Crystal  Symmetry  Case  Functional  Average volume per atom [A^3/atom]  experiment
PbSi4CGe4  Imm2  +3% biaxial strain parallel to (001)  DFT-PBE  22.0  -
ε-titanium dihydride  I4/mmm  -  DFT-r2SCAN  7.1  volume = 7.25 Å³/atom (diffraction)
SnTiO2S  Pmm2  -  DFT (LDA)  14.7  -
AgCrSe2 (silver chromium diselenide)  R3m  -  CHGNet 0.3.0 (machine-learned potential)  21.4  volume = 20.66 Å³/atom (4 K, diffraction)